We ran r²SCAN on ZrSSe [Pmn2_1] and found that its calculated maximum bandgap in the neighbourhood of the Fermi energy is 0.999 eV and its calculated occupied-unoccupied gap is 0.999 eV. As measured, ZrSSe (alloy, P-3m1) has a band gap of 1.32 eV (optical absorption). We ran r²SCAN on In5PAs2Sb2 [I-4m2] and found that its E_f is -0.3 eV/atom. When MnPtSe4 [P2/m] is calculated with r2SCAN+rVV10, the V/N is 21 Å3/atom. When the (10-10) surface of AgSnCl3 [R-3] (4.1 Å film) is calculated with r2SCAN+rVV10 (remark: doubtful: it includes the strain energy of another functional's geometry), the γ_surf is 0.2 J/m^2. When W substituting for V in scheelite-type ScVO4 [I41/a] (1 in 8) is calculated with DD-RSH-CAM (remark: doubtful), the calculated maximum bandgap in the neighbourhood of the Fermi energy is 3.770 eV. In experiments on undoped ScVO4 (I41/amd), the optical gap is 3.49 eV (77 K, lowest band of the luminescence excitation spectrum). When Ba4MgCd3 [Im-3m] is calculated with BEEF-vdW, the density of electronic states g(E) within roughly 0.4 eV on either side of the Fermi level is 0.917 states/eV per atom, the Voigt–Reuss–Hill shear modulus is 11.55 GPa, the Young's modulus (Voigt–Reuss–Hill average) is 28.70 GPa, the enthalpy of mixing ΔH_mix from the Pmma end members BaMg and BaCd is 4.325 meV atom⁻¹, the νH is 0.242 and the longitudinal acoustic velocity (polycrystalline average) is 2.677 km/s. When In substituting for Y in LaYSeS [R3m] (1 in 7) is calculated with r²SCAN, the energy of substitution is 3.3 eV. We ran r2SCAN+rVV10 on a neutral H interstitial in V3MnGa2C2 [P3m1] (32-atom cell) (remark: doubtful) and found that its total spin moment ms of the cell is 11.16 Bohr magnetons. When a copper dopant on a hafnium site (Cu_{Hf}) in hafnium silicate [I4_1/amd] (on 1 of 8 sublattice sites) is calculated with GGA-PBEsol, the energy of substitution is 13.4 eV. We ran GGA-PBEsol on zincblende magnesium telluride and found that its calculated maximum bandgap in the neighbourhood of the Fermi energy is 2.348 eV and its calculated occupied-unoccupied gap is 2.348 eV. As measured, it has a band gap of 3.67 eV (2 K). When a scandium dopant on a hafnium site (Sc_{Hf}) (13-fold site) in Hf6RhSn2 [P-62m] (on 1 of 18 sublattice sites) is calculated with r²SCAN, the density of electronic states g(E) within roughly 0.4 eV on either side of the Fermi level is 0.766 states/eV per atom. When the (11-20) surface of CeGa2 [P6/mmm] (6.3 Å film) is calculated with GGA-PBEsol, the workfunction is 3.9 eV. When ScPdAg [I4mm] is calculated with PET-OMat-S (machine-learned potential), the Voigt–Reuss–Hill shear modulus is 31.49 GPa, the Young's modulus (Voigt–Reuss–Hill average) is 85.36 GPa, the second-order elastic constant C11 is 117.8 GPa, the second-order elastic constant C12 is 100.2 GPa, the second-order elastic constant C13 is 76.61 GPa and the second-order elastic constant C33 is 143.2 GPa. When Se substituting for S (site 2 of 3) in Cu3SbS4 [Pmn21] (1 in 16) is calculated with r²SCAN, the cell parameter a is 7.572 angstrom, the unit-cell edge length b is 6.565 angstrom, the c is 6.290 angstrom, the ⟨dNN⟩ (dopant site, 4-fold coordination) is 2.445 angstrom and the volumetric strain based on volume per atom is 0.991 %. When a manganese dopant on a vanadium site (Mn_{V}) in MAX-phase V2GaC (on 1 of 16 sublattice sites) is calculated with GGA-PBEsol, the density of electronic states g(E) within roughly 0.4 eV on either side of the Fermi level is 0.594 states/eV per atom, the spin polarisation near the Fermi level is 1.88 %, the total spin moment ms of the cell is 1.011 Bohr magnetons and the highest spin magnetic moment among all atomic sites is 0.798 Bohr magnetons. When a lead dopant on an indium site (Pb_{In}) (site 2 of 5) in In5GaSe6 [P3m1] (on 1 of 20 sublattice sites) is calculated with HSE06+D3(BJ), the calculated occupied-unoccupied gap is 0.000 eV.